HSE06 run on HfRh2Zn (Pmmm) finished: VRH shear modulus G = 69.88 GPa, E_Hill = 186.4 GPa, Poisson's ratio ν_H in the Hill approximation = 0.334
r2SCAN run on ordered Cd₀.₅Hg₀.₂₅Zn₀.₂₅S₀.₂₅Te₀.₇₅ (Amm2) finished: a = 4.412 Å, unit-cell edge length b = 8.953 Å, unit-cell parameter c = 12.55 Å, crystal density = 6.068 g/cc, nearest-neighbor distance averaged over all atoms = 2.651 Å
mBEEF run on CGe₃NbSi₃ (Amm2) finished: N(E) within ~0.2 eV of E_F = 0.351 states/eV per atom
r2SCAN run on BaO₃Pd (P6₃mc) finished: incompressibility = 70 GPa
PET-OMat-S (machine-learned potential) run on BeCd₃STe₃ (Cm) finished: heat of formation = -0.48 eV/atom
HISS+SOC run on IrSn2 (Fm-3m) finished: N(E) within ~0.2 eV of E_F = 0.324 states/eV per atom, average Fermi velocity = 8.595 10⁵ m/s
PBEsol on HSE06 bands with spin–orbit coupling run on LiMgSb (P6₃mc) finished: 300 K electron mobility averaged over x, y and z = 115.6 cm²/(V s), electron mobility perpendicular to the c axis at 300 K = 103.0 cm²/(V s), electron mobility along the c axis at 300 K = 140.9 cm²/(V s), μ_p at 300 K (isotropic average) = 135.0 cm²/(V s), in-plane (ab) hole mobility at 300 K = 71.94 cm²/(V s), c-axis μ_p at 300 K = 261.0 cm²/(V s)
PBEsol run on LuAuOS (Cmme) finished: incompressibility = 100 GPa
HSE06+D3(BJ) run on 1T-TaSe2 (P-3m1), +2% uniaxial strain along [1-100] finished: calculated energy gap = 0.00 eV [experiment: unstrained TaSe2 (P63/mmc): band gap = 0 eV (a metal, no gap)]
PBEsol run on Ti₂W (I4/mmm), (001) in-plane biaxial strain of +1.5% finished: N(E) within ~0.2 eV of E_F = 1.761 states/eV per atom, average Fermi velocity = 2.595 10⁵ m/s, energy relative to the unstrained structure = 4.552 meV per atom, direction-averaged in-plane stress σ_ip (positive for tension) = 2.792 GPa
PBEsol+D3(BJ) run on GaSe (P6₃/mmc), starting from the NiAs-type structure (remark: doubtful: it includes the strain energy of another functional's geometry) finished: ΔE relative to P63/mmc = 102.1 meV per atom
vdW-DF2 run on Pt3Mg (Pm-3m) finished: lowest q = 0 optical phonon frequency ν_opt (minus sign if imaginary) = 94.56 cm-1
r2SCAN run on O₆PbSc₂Sn (R3), (0001) in-plane biaxial strain of +2% finished: lowest q = 0 optical phonon frequency ν_opt (minus sign if imaginary) = 77.61 cm-1
r2SCAN run on chalcopyrite N₂SiZn finished: lowest q = 0 optical phonon frequency ν_opt (minus sign if imaginary) = 185.1 cm-1
PBEsol+DMFT run on Au₂VZr₅ (P4̄m2) (remark: not the ground state) finished: long-time d-shell moment in the paramagnet (maximum over sites) = 1.691 Bohr magnetons, max. instantaneous d moment = 2.514 Bohr magnetons, quasiparticle mass renormalization = 1.964
PET-OMat-S (machine-learned potential) run on Sr2IrPtIn4 (Amm2), on the lattice of Sr2CoIrIn4 finished: lowest q = 0 optical phonon frequency ν_opt (minus sign if imaginary) = 66.34 cm-1
PBEsol run on AgAu₃ (P6̄m2) finished: room-temperature resistivity = 3.0 μΩ cm
SevenNet-0 (machine-learned potential) run on NbVW (P3̄m1), sheared by +5.4% between the [0001] and [11̄00] axes finished: energy relative to the unstrained structure = 6.419 meV per atom, shear stress = 2.408 GPa
AM05 run on Mg₂N₂Sr (P3̄m1), (0001) in-plane biaxial strain of +1% finished: calculated energy gap = 1.75 eV
optB86b-vdW run on F (C2/m) finished: average volume per atom = 13.8 Å³ per atom
PBEsol run on GaAlN2 (R-3m) finished: calculated minimum direct energy gap = 2.750 eV
PBEsol run on Al5P2AsSb2 (R3m) (remark: doubtful: the gap is so narrow that the bands may be inverted) finished: m_h* (harmonic average over directions) = 0.274 mₑ
r2SCAN run on Al₂Fe₅ (R3̄m) finished: average volume per atom = 12.2 Å³ per atom
MACE-MPA-0 (machine-learned potential) run on HgZn3Se2Te2 (R3m), +2% uniaxial strain along [1-100], other dimensions held finished: lowest q = 0 optical phonon frequency ν_opt (minus sign if imaginary) = 26.09 cm-1